{"formula": "TiRhAs", "sg": "P31m", "case": "neutral As vacancy (next to 6 Rh and 3 Ti), 27-atom cell", "xc": "r2SCAN+SOC", "mean density of states in a window of roughly ±0.4 eV centred on E_F [states/eV per atom]": 0.719}
{"formula": "trigonal BiSb5Se9", "sg": "P31m, trigonal", "xc": "rev-vdW-DF2", "cell volume per atom [Å3/atom]": 28.2}
{"formula": "Ag15In4Sb", "sg": "P4/mmm", "xc": "r²SCAN", "unit-cell edge length a [angstrom]": 4.191, "c [angstrom]": 21.12}
{"formula": "LiNbO3-type MgTiO3", "sg": "R3c", "xc": "LDA", "calculated electronic band gap [eV]": 3.47, "experimental value": "MgTiO3 (geikielite, R-3): band gap = 3.7 eV"}
{"formula": "hexagonal strontium oxide(10-11) slab", "sg": "P6_3/mmc, hexagonal", "case": "11.9 Å thin film", "xc": "HSE06", "calculated electronic band gap [eV]": 2.98, "experimental value": "bulk SrO (Fm-3m): band gap = 5.7 eV"}
{"formula": "tetragonal GaRhRuTa", "sg": "I-4m2, tetragonal", "xc": "PET-OMAD-S (machine-learned potential)", "modulus of rigidity (Hill average) [GPa]": 90.71, "isotropic Young's modulus in the Voigt–Reuss–Hill (VRH) scheme [GPa]": 240.6, "c11 [GPa]": 316.7, "c12 [GPa]": 178.2, "c13 [GPa]": 194.0, "c33 [GPa]": 311.2}
{"formula": "KAgRuF6", "sg": "P312", "case": "neutral He interstitial, 27-atom cell", "xc": "HSE06", "remark": "doubtful: the cells may differ in a second way, such as a distortion that only some of them made, so their differences needn't come from the stated change", "calculated largest energy gap near the Fermi level [eV]": 2.422, "calculated E_gap (HOMO-LUMO) [eV]": 2.422, "maximum atom-resolved spin moment [μB]": 1.372}
{"formula": "monoclinic barium molybdate", "sg": "C2/c, monoclinic", "case": "substitutional Ca impurity at the Mo site, substituted fraction x = 1/4", "xc": "r²SCAN", "unit-cell edge length a [angstrom]": 8.199, "cell parameter along the b axis [angstrom]": 12.74, "c [angstrom]": 5.919, "average distance from the dopant site to its 4 nearest neighbors [angstrom]": 2.272, "ΔV/V (per-atom volumes) [%]": 2.411}
{"formula": "I6Mg2Mn", "case": "neutral Mn vacancy in a sheet, cell size N_atoms = 36", "xc": "r²SCAN", "net spin magnetization integrated over the cell [μB]": 13, "maximum atom-resolved spin moment [μB]": 4.486}
{"formula": "hexagonal FeGaSnZr6", "sg": "P-6, hexagonal", "xc": "r²SCAN", "cell volume per atom [Å3/atom]": 20.6}
{"formula": "orthorhombic zinc oxide(001) slab", "sg": "Pnma, orthorhombic", "case": "5.2 Å thin film", "xc": "r²SCAN", "specific surface energy [J/m²]": 0.54}
{"formula": "wurtzite MgTe", "sg": "P63mc", "case": "Y substituting for Mg, 1 in 24", "xc": "PBEsol+SOC", "remark": "doubtful: the moment doesn't fit the electron count, so bands are partly filled on this k-mesh", "calculated largest energy gap near the Fermi level [eV]": 2.071, "calculated E_gap (HOMO-LUMO) [eV]": 0.000, "experimental value": "undoped MgTe (β, wurtzite, P63mc): band gap = 3.49 eV (direct)"}
{"formula": "AuNiBi2", "sg": "P-3m1", "case": "(10-10) surface, 11.3 Å film", "xc": "HSEsol+SOC", "calculated electronic band gap [eV]": 0.00}
{"formula": "L10 IrNb", "case": "substitutional Ca impurity at the Nb site, substituted fraction x = 1/16", "xc": "HSE06", "mean density of states in a window of roughly ±0.4 eV centred on E_F [states/eV per atom]": 0.671}
{"formula": "monoclinic lanthanum(III) tungstate", "sg": "C2/c, monoclinic", "case": "substitutional Ru impurity at the W site (4-fold site), substituted fraction x = 1/6", "xc": "r²SCAN", "remark": "doubtful", "calculated largest energy gap near the Fermi level [eV]": 1.372}
{"formula": "NaI3O8", "sg": "P-4", "case": "P substituting for O (site 4 of 4), 6.25% P", "xc": "r²SCAN", "calculated E_gap (HOMO-LUMO) [eV]": 0.874}
{"formula": "orthorhombic GeNiPt5Si2", "sg": "Amm2, orthorhombic", "xc": "PBEsol", "remark": "without LO-TO splitting", "highest phonon wavenumber at q = 0 (without LO–TO splitting) [cm-1]": 423}
{"formula": "tetragonal InMg2SnSr", "sg": "I4mm, tetragonal", "xc": "PBEsol", "formation energy from the elements [eV per atom]": -0.42}
{"formula": "rhombohedral CrHf2Mn3", "sg": "R-3m, rhombohedral", "case": "substitutional Ti impurity at the Mn site, substituted fraction x = 1/12", "xc": "r²SCAN", "remark": "doubtful", "unit-cell edge length a [angstrom]": 5.223, "c [angstrom]": 12.13, "average distance from the dopant site to its 6 nearest neighbors [angstrom]": 2.601, "ΔV/V (per-atom volumes) [%]": 2.472}
{"formula": "trigonal Br6CsMnSc", "sg": "P312, trigonal", "case": "substitutional Cl impurity at the Br site, doped with 5.56% chlorine", "xc": "MS0", "net spin magnetization integrated over the cell [μB]": 15, "maximum atom-resolved spin moment [μB]": 4.555}
{"formula": "trigonal HfS6TaZr", "sg": "P3m1, trigonal", "case": "substitutional Cr impurity at the Ta site, substituted fraction x = 1/4", "xc": "HSE03", "maximum atom-resolved spin moment [μB]": 2.999}
{"formula": "La4Cu2O", "sg": "I4/mmm", "case": "(100) surface, 7.4 Å film", "xc": "r²SCAN", "mean density of states in a window of roughly ±0.2 eV centred on E_F [states/eV per atom]": 1.110}
{"formula": "monoclinic MgO7Zn6", "sg": "Cm, monoclinic", "case": "substitutional Al impurity at the Zn site (site 3 of 6), substituted fraction x = 1/18", "xc": "vdW-DF2", "calculated largest energy gap near the Fermi level [eV]": 1.464, "calculated E_gap (HOMO-LUMO) [eV]": 0.000}
{"formula": "monoclinic ordered Mg0.5Hg0.5SnTe2", "sg": "P2/m, monoclinic", "case": "neutral Sn vacancy (site 2 of 2), cell size N_atoms = 32", "xc": "r²SCAN", "mean outward relaxation of the nearest neighbours around the defect [angstrom]": 0.033, "largest displacement magnitude among host-lattice atoms [angstrom]": 0.234}